First-principles data

When Ce6Si4S17 [P-1, No. 2] is calculated with r²SCAN+rVV10, the unit-cell parameter a is 8.947 Å, the unit-cell edge length b is 9.994 Å, the unit-cell parameter c is 14.279 Å, the α is 82.12 degrees, the lattice angle β is 86.93 degrees and the unit-cell parameter γ is 89.47 degrees.

When delafossite CuGaO2 [R-3m] is calculated with vdW-DF-cx, the unit-cell parameter a is 2.978 Å and the unit-cell parameter c is 17.216 Å. In the lab, it shows a = 2.98 Å (delafossite).

When La2ZrS5 [Pnma, No. 62] is calculated with vdW-DF-cx, the unit-cell parameter a is 11.312 Å, the unit-cell edge length b is 8.215 Å and the unit-cell parameter c is 7.323 Å. Measurements on it find a = 11.478, b = 8.201, c = 7.38 Å (100 K, diffraction, on the paper's own axes).

We ran PBEsol on bcc Cs and found that its unit-cell parameter a is 6.005 Å. Experiment gives it a = 6.05 Å (bcc, equilibrium value at absolute zero).

When α-Na2IrO3 is calculated with PBEsol, the unit-cell parameter a is 5.468 Å, the unit-cell edge length b is 9.439 Å, the unit-cell parameter c is 5.560 Å and the lattice angle β is 109.56 degrees. In experiments on Na2IrO3 (C2/m), a = 5.427, b = 9.395, c = 5.614 Å (monoclinic honeycomb, single crystal, x-ray diffraction, on the paper's own axes).

When Mn3Ta2O8 [I4_1/a, No. 88] is calculated with PBEsol, the unit-cell parameter a is 11.171 Å and the unit-cell parameter c is 9.745 Å. Experiment gives Mn3Ta2O8 (I41/a) a = 11.213, c = 9.772 Å (tetragonal anion-deficient fluorite-related, single crystal, 100 K, single-crystal XRD).

We ran PBE0 on Pb5S2I6 [C2/m] and found that its unit-cell parameter a is 14.930 Å, its unit-cell edge length b is 4.487 Å, its unit-cell parameter c is 14.908 Å and its lattice angle β is 98.79 degrees. Experiment gives it a = 14.338, b = 4.437, c = 14.552 Å (single crystal, single-crystal X-ray diffraction, on the paper's own axes).

We ran PBE0 on B11 TiAg [P4/nmm] and found that its unit-cell parameter a is 2.905 Å and its unit-cell parameter c is 8.179 Å. As measured, TiAg (P4/nmm) has a = 4.11 Å (tP4).